DFT results

When 1T-HfTe$_{2}$ (P-3m1) (-1.2% biaxial strain in the (0001) plane) is calculated with rev-vdW-DF2, the volume is 29.3 Å³ per atom.
We ran HSE06 on ordered In$_{0.5}$Al$_{1.5}$NP (P3m1) and found that its computed smallest direct gap is 0.406 eV.
We ran PET-OMAD-S (machine-learned potential) on LaSH (P-6m2) (remark: without LO-TO splitting) and found that its highest zone-center phonon frequency is 940 cm⁻¹.
When YZr$_{2}$Ge$_{4}$ (Immm) is calculated with PET-OMAD-S (machine-learned potential), the lowest optical phonon at the zone centre (negative if imaginary) is 63.03 cm⁻¹.
We ran HSE06 on Au$_{2}$Co$_{2}$TeO$_{6}$ (C2/m) and found that its net magnetic moment is 0.55 μB per atom.
We ran r2SCAN on Ru$_{3}$Ge (Pm-3m) and found that its density is 11.02 g/cm³, its mean distance to the nearest neighbour is 2.715 Å, its lattice constant a is 3.840 Å and its mean distance from the Ru site to its 12 nearest neighbours is 2.715 Å.
We ran r2SCAN on BaLuCuNiO$_{5}$ (P4mm) and found that its volume is 12.0 Å³ per atom.
We ran r2SCAN on ScAgZnAl (F-43m) and found that its bulk modulus is 99 GPa.
We ran PBEsol on post-perovskite MgGeO$_{3}$ (+1% biaxial strain in the (001) plane, other dimensions held) (remark: doubtful) and found that its hole mass (harmonic mean over directions) is 1.686 m_e.
We ran LDA+SOC on UNi5 (F-43m) (+4.5% biaxial strain in the (111) plane) and found that its computed band gap is 0.00 eV.
We ran PET-MAD-S 1.6 (machine-learned potential) on FrLiHgTe$_{2}$ (I-4m2) (remark: without LO-TO splitting) and found that its highest zone-center phonon frequency is 264 cm⁻¹.
When V$_{5}$S$_{4}$ (I4/m) (+1% uniaxial strain along [001]) is calculated with TPSS, the density of states within about 0.2 eV of the Fermi level is 0.661 states/eV per atom.
When Mo$_{2}$Co (I4/mcm) (-1.5% uniaxial strain along [110]) is calculated with HSEsol, the density of states within about 0.2 eV of the Fermi level is 0.744 states/eV per atom.
When W2TiMoS8 (Pmm2) is calculated with r2SCAN+rVV10, the density of states within about 0.4 eV of the Fermi level is 0.254 states/eV per atom.
When C6H18N8O6S2 (P-1) is calculated with rVV10, the volume is 9.1 Å³ per atom. Experimentally, it has a volume of 9.19 Å³/atom (100 K, diffraction).
When In$_{5}$N$_{2}$PAs$_{2}$ (Imm2) is calculated with HSE06, the density of states within about 0.2 eV of the Fermi level is 0.015 states/eV per atom.
When BaPdAs (P-6m2) is calculated with PBEsol, the elastic constant C33 is 90.00 GPa, the elastic constant C44 is 24.87 GPa, the Poisson's ratio (Hill average) is 0.329, the longitudinal speed of sound in a polycrystal is 3.839 km/s, the transverse speed of sound in a polycrystal is 1.938 km/s and the elastic Debye temperature is 220.3 K.
We ran PBEsol on TlCuSe (P6$_{3}$/mmc) (remark: doubtful: differences from other cells or methods may come from unequal k-meshes, smearings or other settings) and found that its bulk modulus is 52 GPa.
When ordered Ag$_{2}$ZnSn$_{0.5}$Si$_{0.5}$O$_{4}$ (P1) (-1.6% biaxial strain in the (100) plane) is calculated with HSE06, the volume is 14.0 Å³ per atom.
When KC$_{2}$N$_{2}$I (C2/m) (-1% uniaxial strain along [010]) is calculated with DD-RSH-CAM, the computed smallest direct gap is 8.045 eV.
When PbSiP2 (I-42d) is calculated with PBEsol (remark: without LO-TO splitting), the highest zone-center phonon frequency is 492 cm⁻¹.
We ran HSE06 on SrCu$_{2}$GeS$_{4}$ (P3$_{2}$21) (+4.5% uniaxial strain along [11-20], other dimensions held) and found that its computed smallest direct gap is 2.344 eV.
We ran MACE-MPA-0 (machine-learned potential) on Zr3Hf2TiGe2P (Amm2) (Amm2 order with 33% unlike pairs) and found that its formation energy is -0.86 eV per atom.
We ran r2SCAN on CuPS$_{3}$ (P4$_{2}$/mnm) (at 1 GPa) and found that its volume is 20.3 Å³ per atom.